Computed values

compound & symmetry & case & observed & theory & volume [Å³/atom] \\
\hline
rhombohedral TaNi4 & R-3m & - & - & DFT-PBEsol & 12 \\
hexagonal Bi2Si3O9 & P6_3/m & -1.5% (10-10) biaxial strain & - & DFT-r2SCAN & 13 \\
monoclinic FrAgSnCl2F4 & C2 & +0.8% (001) biaxial strain & - & DFT-HSE06 & 27 \\
tetragonal PtNi2Si & I-4m2 & - & - & DFT-r2SCAN & 12 \\
trigonal HgAsSb & P3m1 & - & - & DFT (LDA) & 24 \\
Ag2ZnSnSTe3 & Cm & - & - & PET-MAD-S 1.6+D3(BJ) (machine-learned potential) & 29 \\
Cu2B2S3Se & Pc & - & - & DFT-PBEsol & 14 \\
trigonal Nb4Mo2C3 & P3m1 & - & - & DFT-r2SCAN & 14 \\
PbSb & R3m & - & - & r2SCAN+rVV10 & 36 \\
trigonal Ba2CN2H2 & P-3m1 & - & - & rev-vdW-DF2 & 20 \\
fcc Fe & - & - & volume 11.58 Å³/atom (diffraction) & EAM (force field) & 12 \\
orthorhombic TiCoPtAl & Pmma & under uniaxial strain of +0.75% in the [010] direction & - & DFT-PBEsol & 14 \\